{"compound": "ordered AlSb0.75As0.25", "space_group": "#215", "method": "DFT (PBE)", "c44 [GPa]": 38.96}
{"compound": "NiFe", "space_group": "R-3m", "method": "DFT (PBE)", "net magnetic moment μ [μ_B/atom]": 1.60, "experimental value": "Fe0.5Ni0.5 (alloy, Fm-3m): saturation moment per atom 1.56 μB (single crystal, 300 K, disordered, volume magnetization)"}
{"compound": "Co2MoVP4", "space_group": "P-6m2", "method": "DFT-LDA", "average DOS within approximately ±0.2 eV of the Fermi level [states/eV per atom]": 0.431}
{"compound": "RbMgBi", "space_group": "P4/nmm", "method": "revTPSS", "reciprocal of the direction-averaged inverse hole effective mass [mₑ]": 0.414}
{"compound": "alpha-germanium telluride", "system": "+1.2% uniaxial strain along [0001]", "method": "DFT (PBEsol)", "remark": "without LO-TO splitting", "maximum zone-center phonon frequency (no LO-TO splitting) [1/cm]": 129, "experimental value": "unstrained GeTe (rhombohedral, R3m): highest zone-centre phonon 140 cm⁻¹ (A1 mode, Raman)"}
{"compound": "ordered Ta0.25Nb0.75N", "space_group": "#187", "system": "+0.5% biaxial strain in the (10-10) plane", "method": "rSCAN", "average DOS within approximately ±0.2 eV of the Fermi level [states/eV per atom]": 0.173}
{"compound": "Hf2NbCN2", "space_group": "#71", "method": "DFT (PBEsol)", "volume [Å³ per atom]": 11.3}
{"compound": "trigonal magnesium antimonide", "system": "+0.5% biaxial strain in the (11-20) plane", "method": "r2SCAN meta-GGA", "volume [Å³ per atom]": 26.3, "experimental value": "unstrained Mg3Sb2 (P-3m1): volume 26.18 Å³/atom (diffraction)"}
{"compound": "ordered Ge0.5Si0.5O2", "space_group": "#7", "system": "+1.5% biaxial strain in the (001) plane", "method": "PBE0@PBE", "computed smallest valence-to-conduction band gap at the same k-point [eV]": 7.493}
{"compound": "TiTaMoAl9", "space_group": "#42", "method": "PET-OMat-S (machine-learned potential)", "remark": "without LO-TO splitting", "maximum zone-center phonon frequency (no LO-TO splitting) [1/cm]": 391}
{"compound": "MgGeO2", "space_group": "#36", "method": "DFT (PBE)", "formation energy from the elements [eV/atom]": -1.72}
{"compound": "Pb2SnTiO6", "space_group": "Fm-3m", "system": "-2.25% biaxial strain in the (001) plane, other dimensions held", "method": "PBEsol+U", "me* [mₑ]": 0.26}